First-principles data

formula & symmetry & case & theory & remark & result & measured \\
\hline
Co7GeSi & P3m1 & - & DFT (PBEsol) & - & net magnetization 0.98 μB/atom & - \\
TaHf5 & P-62m & - & rSCAN & - & D(E) averaged from about 0.2 eV below to about 0.2 eV above EF 1.019 states/eV per atom & - \\
half-Heusler IrMnSb & - & -2.4% uniaxial strain along [001] & DFT (PBEsol) & - & D(E) averaged from about 0.2 eV below to about 0.2 eV above EF 0.424 states/eV per atom; Fermi velocity averaged over the Fermi surface 4.281 10⁵ m/s; spin polarization near EF 68.84 %; largest atomic spin magnetic moment 3.191 μB; strain energy 3.779 meV/atom; axial stress under uniaxial loading (tensile positive) -2.701 GPa & - \\
CaZrMn4Si4 & C2/m & - & r2SCAN meta-GGA & doubtful: it includes the strain energy of another functional's geometry & formation energy per atom -0.48 eV per atom & - \\
CrFeGa2 & P4/mmm & - & DFT (PBE) & - & D(E) averaged from about 0.4 eV below to about 0.4 eV above EF 0.743 states/eV per atom; largest atomic spin magnetic moment 2.723 μB & - \\
Pd3Ni4 & R3m & spins alternating (11-20) planes & DFT-LDA & doubtful & D(E) averaged from about 0.4 eV below to about 0.4 eV above EF 1.938 states/eV per atom & - \\
BaLaAg10 & Pmmm & - & PBEsol+D3(BJ) & doubtful: it includes the strain energy of another functional's geometry & formation energy per atom 0.02 eV per atom & - \\
TeMoO6 & P4/mbm & - & GLLB-SC & doubtful & electron effective mass 0.32 m0 & - \\
InTe-II & - & - & PBE+D3(BJ) & - & formation energy per atom -0.30 eV per atom & InTe (I4/mcm): formation enthalpy -17.2 kcal/mol (298 K) \\
trigonal Te & P3_121 & -0.75% biaxial strain in the (11-20) plane & DFT-LDA & - & minimum optical phonon frequency ω_min at the Γ point (imaginary modes negative) 79.16 cm^-1 & - \\
Co2PtPd & Pmmm & spins ferromagnetic & r2SCAN meta-GGA & - & volume 13.3 Å³ per atom & - \\
AuBiTe2 & P3m1 & - & DFT-LDA & - & formation energy per atom 0.09 eV per atom & - \\
GaAlN2 & P-6m2 & - & DFT-LDA & - & calculated density 5.093 g/cm3; average nearest-neighbor distance ⟨dNN⟩ 1.892 angstrom; unit cell dimension a 3.277 angstrom; lattice constant c 4.373 angstrom; average Ga-site bond length (5 nearest neighbors) 2.010 angstrom & - \\
Ba2ZnWO6 & Fm-3m & -2.4% uniaxial strain along [110] & PET-MAD-S 1.6+D3(BJ) (machine-learned potential) & - & strain energy 4.710 meV/atom; axial stress under uniaxial loading (tensile positive) -4.787 GPa & - \\
Ag4Br3Cl & Pm-3m & - & PET-OMAD-S (machine-learned potential) & - & formation energy per atom -0.38 eV per atom & - \\
InBN2 & P-6m2 & - & DFT-LDA & doubtful: it includes the strain energy of another functional's geometry & formation energy per atom 0.83 eV per atom & - \\
Al3P2As & P3m1 & - & revPBE+D3(BJ) & - & hole effective mass mh* harmonically averaged over directions 0.321 m0; Hill shear modulus 45.41 GPa; modulus of elasticity (Hill average) 115.8 GPa; elastic stiffness constant C11 155.5 GPa; elastic stiffness constant C12 55.52 GPa & - \\
VCoB3 & Cmcm & - & DFT (PBE) & - & volume 7.8 Å³ per atom & volume 7.95 Å³/atom (diffraction) \\
HfZr2SiO8 & P-42m & at 7.5 GPa & DFT (PBEsol) & - & computed band gap 3.93 eV & - \\
PtCrO2 & C2/m & +2.4% uniaxial strain along [001] & DFT (PBEsol) & - & net magnetization 0.00 μB/atom & - \\
Gd4PtZn & F-43m & - & PBE+U & - & largest atomic spin magnetic moment 7.050 μB & - \\
NiO & Fm-3m & at 20 GPa & DFT (PBE) & doubtful & unit cell dimension a 4.051 angstrom; calculated density 7.462 g/cm3; average nearest-neighbor distance ⟨dNN⟩ 2.026 angstrom; minimum distance from O to its nearest neighbors 2.026 angstrom; distance from oxygen to the furthest atom in its first coordination sphere 2.026 angstrom; (V − V0)/V0 -7.695 % & NiO (Fm-3m): a = 4.177 Å (undoped); NiO (cubic, Fm-3m) at ambient pressure: density 6.67 g/cm³ (298 K) \\
VNbO4 & Pmma & no spin & r2SCAN+rVV10 & doubtful: the average over energy may be far from the value at the Fermi level itself, and can even change the other way & D(E) averaged from about 0.4 eV below to about 0.4 eV above EF 0.443 states/eV per atom & - \\
CoNi3Si8 & Cmmm & - & DFT (PBEsol) & - & D(E) averaged from about 0.4 eV below to about 0.4 eV above EF 0.217 states/eV per atom & - \\
GaAlSb2 & R3m & - & DFT (PBE) & - & Debye temperature (elastic) 263.4 K & - \\
Sr2MoTiO6 & P4/mmm & - & PET-OMat-S (machine-learned potential) & - & elastic stiffness constant C44 71.07 GPa; νH 0.281; speed of sound (longitudinal, polycrystalline) 7.005 km/s; S-wave velocity of the polycrystalline material 3.865 km/s; Debye temperature (elastic) 547.7 K & - \\
MgZn2N2 & P-3m1 & - & r2SCAN meta-GGA & - & hole effective mass mh* harmonically averaged over directions 0.276 m0 & - \\
1T-NbTe2 & P-3m1 & - & optB88-vdW & - & volume 27.8 Å³ per atom & NbTe2 (C2/m): volume 26.20 Å³/atom (diffraction) \\
Hf3TiO8 & Immm & -1.5% uniaxial strain along [100] & DFT (PBEsol) & - & distance from titanium to the furthest atom in its first coordination sphere 2.015 angstrom; mean strain normal to the load axis 0.488 % & - \\
MnNi2Cl6 & - & sheet & SCAN & - & net magnetization 1.00 μB/atom & - \\
InAlN2 & P3m1 & P3m1 order with 38% unlike pairs & PET-OMat-S (machine-learned potential) & - & formation energy per atom -0.59 eV per atom & - \\
Li2FeCoO4 & R-3m & - & HSE06 hybrid DFT & doubtful: the cells may be in different spin or electronic states, so their differences needn't come from the stated change & largest atomic spin magnetic moment 0.915 μB & - \\